DFT results

Within r2SCAN+rVV10, Ge2BiSbSe5 (R3m) (remark: doubtful: it includes the strain energy of another functional's geometry) is found to have a heat of formation of -0.25 eV/atom.

MnTiO2Br2 (Pmm2) was studied in r²SCAN (remark: doubtful: it includes the strain energy of another functional's geometry), where its heat of formation equals -2.19 eV/atom.

Within r²SCAN, Li4Mg2SiSn (Cmm2) (remark: doubtful: it includes the strain energy of another functional's geometry) is found to have a heat of formation of -0.34 eV/atom.

Experimentally, In2O3 (Ia-3) has a formation enthalpy of -925.8 kJ/mol, or -1.919 eV/atom (298 K, Kubaschewski thermochemical tables). Within optB88-vdW, indium(III) oxide (Pnma) (remark: doubtful: it includes the strain energy of another functional's geometry) is found to have a heat of formation of -1.60 eV/atom.